Calculated properties

compound & symmetry & experiment & functional & average volume per atom [A^3/atom] \\
\hline
ordered Ac$_{2}$Te$_{2.5}$S$_{0.5}$ & P2$_{1}$/m & - & r2SCAN+rVV10 & 36 \\
MnSe (manganese(II) selenide) & Cm & MnSe (P63mc): volume 24.70 Å³/atom (diffraction) & r2SCAN+rVV10 & 23 \\
C7N2S2F5 & C2/c & volume 13.67 Å³/atom (180 K, diffraction) & r2SCAN+D4 & 13 \\
Rb2CoS2 & Ibam & - & DFT-PBE & 29 \\
Ag2WSe4 & I-4 & - & r2SCAN+rVV10 & 26 \\
Zr$_{2}$Tl$_{3}$Br$_{9}$ & P6$_{3}$/m & - & rev-vdW-DF2 & 32 \\
V$_{16}$Ta$_{5}$Hf$_{3}$ & P$\bar{4}$3m & - & DFT-r2SCAN & 15 \\
NdFeNi3B & P6/mmm & - & DFT-r2SCAN & 13 \\